Calculated properties

KTaS2 (No. 166), wavelength: 633, thickness: 10; r²SCAN; minimum plasma energy over polarizations: 1.09 eV; R(633 nm): 47 %; Q_LSP (−ε′/ε″) at 633 nm: 0.00; L*: 59; color coordinate a*: 20; b*: 16
SrAg2GeS4 (No. 23); r2SCAN with spin-orbit coupling; r²SCAN conduction-band-edge Rashba constant: 0.03 eV Å; r2SCAN VBM valley splitting: 0.000 meV
Li3Y(BO3)2 (P21/c); r²SCAN; ΔHf: -2.8 eV per atom
ErRu2P2 (No. 139); r²SCAN; ΔHf: -1.1 eV per atom
NaGeNSe (No. 29); an independent-particle absorption spectrum (r2SCAN+rVV10, shifted to HSE06's gap); Δn at 589 nm: 0.296; index of refraction at 589 nm: 2.28; calculated absorption onset relative to the band gap: 0.36 eV
Zr6MoBi2 (No. 189); isotropic Eliashberg theory in PBEsol; isotropic Migdal–Eliashberg critical temperature: 1.2 K
CsBaP (P4/nmm); r²SCAN; magnetic moment: 0.0 μ_B/atom
L21 ScAg2In; r2SCAN+rVV10; atomic volume: 19 Å³ per atom; vs experimental value: volume = 18.97 Å³/atom (diffraction)
orthorhombic cesium molybdate; r²SCAN; ΔHf: -2.3 eV per atom; vs experimental value: formation enthalpy = -1514 kJ/mol (298.15 K, solution calorimetry)
Tl5(HPO3)(PO4) (No. 1); r2SCAN+rVV10; calculated minimum direct energy gap: 3.14 eV
MgAg2 (No. 139); r²SCAN; atomic volume: 18 Å³ per atom
monoclinic nickel diphosphide (No. 15); r²SCAN (remark: without LO-TO splitting); highest phonon wavenumber at q = 0 (without LO–TO splitting): 470 cm^-1
MgAl2O4 spinel (Fd-3m), gap: G0W0; the Bethe-Salpeter equation (on r2SCAN's bands); lowest singlet exciton binding energy from the Bethe–Salpeter equation: 0.596 eV; energy offset ΔE of the lowest optically bright exciton from the lowest singlet state: 0.000 meV; energy of the first non-dark singlet exciton relative to the lowest singlet: 0.000 meV; total oscillator strength of the lowest bright exciton: 7.10 per nm³; lowest bright exciton oscillator strength for optimally polarised light: 7.1 per nm³
Hg2AuNbF6 (No. 149); vdW-DF3-opt2; magnetic moment: 0.0 μ_B/atom
NaLiAl2Te4 (I-4), carriers: holes; full matrix elements in PBEsol, on HSE06's bands; hole mobility μh (full matrix elements): 69 cm² V⁻¹ s⁻¹
NaSn2Bi2 (R-3m); isotropic Eliashberg theory in PBEsol; isotropic Migdal–Eliashberg critical temperature: 2.2 K
SrGa2Sn4 (No. 6); HSE; ΔHf: -0.2 eV per atom
NaSr2IO6 (No. 148); r2SCAN+rVV10; D_calc: 5.27 g cm⁻³; energy relative to competing phases: -53 meV/atom; cohesive energy per atom: 4.41 eV per atom
SrInPbH (No. 156), element: Sr; PET-OMAD, harmonic, on a structure that the potential relaxed and DFT didn't; lowest zone-center optical phonon frequency (MLIP, imaginary shown as negative): 85 cm^-1; ω_max(Γ) (MLIP, no LO-TO splitting): 1038 cm^-1; lowest phonon frequency at cell-doubling wavevectors from a machine-learning potential (negative if imaginary): 19 cm^-1; most negative phonon frequency (MLIP, 0 if no imaginary modes): 0 cm^-1; maximum phonon frequency (machine-learning potential): 1140 cm^-1; MLIP-predicted mean phonon wavenumber: 234 cm^-1
NaAgTe6 (No. 65); r2SCAN+rVV10; magnetic moment: 0.0 μ_B/atom
SrAlSi (No. 187); rev-vdW-DF2; D_calc: 3.23 g cm⁻³; energy relative to competing phases: -36 meV/atom; electronic DOS g(EF): 0.41 per eV per atom
AcBiO2Se (No. 8); r²SCAN; maximum longitudinal thickness-mode coupling k_t²: 29.0 %; maximum longitudinal piezoelectric stress coefficient: 3.20 C m⁻²; hydrostatic piezoelectric charge coefficient: 82.5 pC/N
CuGaGe2P4 (I-4); r2SCAN+rVV10; static k value: 14
BaPtBi (No. 198); r2SCAN+rVV10; average C_abs/V of a small sphere in water (λ = 400–700 nm): 18.8 μm² per μm³